Computed values

Crystal & Space group & System & Functional & Remark & Result & experimental value \\
\hline
Nd3Mn9Sn3Ge2 & Amm2 & - & GGA-PBE & - & lattice constant a 3.913 Å; lattice constant b 17.06 Å; lattice constant c 9.715 Å & - \\
PtCuGa$_6$ & P$\bar{6}$m2 & - & LDA & doubtful: it includes the strain energy of another functional's geometry & formation energy -0.11 eV per atom & - \\
arsenic pentaselenide & Fdd2 & - & PBE+D3(BJ) & - & volume 27.7 Å³ per atom & - \\
ordered Cd$_{0.25}$Mg$_{0.75}$Te & Cm & - & LDA & - & mean electron effective mass 0.14 electron masses & - \\
cubic perovskite rubidium cadmium trifluoride & - & - & GGA-PBEsol & - & shear modulus (Hill average) 24.18 GPa; Young's modulus (Hill average) 64.24 GPa; elastic constant C11 116.8 GPa; elastic constant C12 35.11 GPa; elastic constant C44 16.78 GPa; highest zone-centre vibration of the computed cell 492.3 cm⁻¹ & shear modulus = 25.7 GPa (perovskite (cubic), 298 K, Hill average from single-crystal constants, ultrasonic pulse), C11 = 109.6 GPa, C12 = 37.3 GPa, C44 = 20.4 GPa \\
Sr$_2$BiTaO$_6$ & Amm2 & - & GGA-PBEsol & - & longest distance from Bi to its first shell of neighbours 2.346 Å & - \\
InB$_3$N$_4$ & Amm2 & - & rVV10 & - & volume 11.8 Å³ per atom & - \\
Sr$_2$CdP$_2$ & Ibam & on the lattice of Sr2ZnP2 & PBE+D3 & - & mean electron effective mass 0.49 electron masses & - \\
CSi2N4 & P21/m & - & PET-OMAD-S (machine-learned potential) & - & formation energy -0.58 eV per atom & - \\
ordered RbCl$_{0.5}$Br$_{0.5}$ & P4mm & - & GGA-PBE & - & density 3.451 g/cm³; mean distance to the nearest neighbour 3.536 Å; lattice constant a 4.098 Å; lattice constant c 24.61 Å; mean distance from the Rb site to its first shell of neighbours 3.733 Å & - \\
VAl$_3$O$_6$ & R3 & - & GGA-PBE & - & largest spin moment on one atom 1.497 μB & - \\
Sr$_6$N$_2$BiAs & Fm$\bar{3}$m & - & r²SCAN & - & bulk modulus 50 GPa & - \\
WMoSe4 & P-3m1 & - & rev-vdW-DF2 & - & density 8.010 g/cm³; mean distance to the nearest neighbour 2.543 Å; lattice constant a 3.303 Å; lattice constant c 26.14 Å; mean distance from the Se site to its 3 nearest neighbours 2.543 Å & - \\
copper gallium oxide & P4mm & - & PBE+D3(BJ) & doubtful & lattice constant c 3.185 Å & - \\
KMgYN$_2$ & P$\bar{4}$m2 & at 4 GPa & GGA-PBEsol & doubtful & hole mass (harmonic mean over directions) 2.610 m_e & - \\
cubic gallium antimonide & - & +3% uniaxial strain along [111] & MACE-MPA-0 (machine-learned potential) & - & lowest optical phonon at the zone centre (negative if imaginary) 191.3 cm⁻¹ & - \\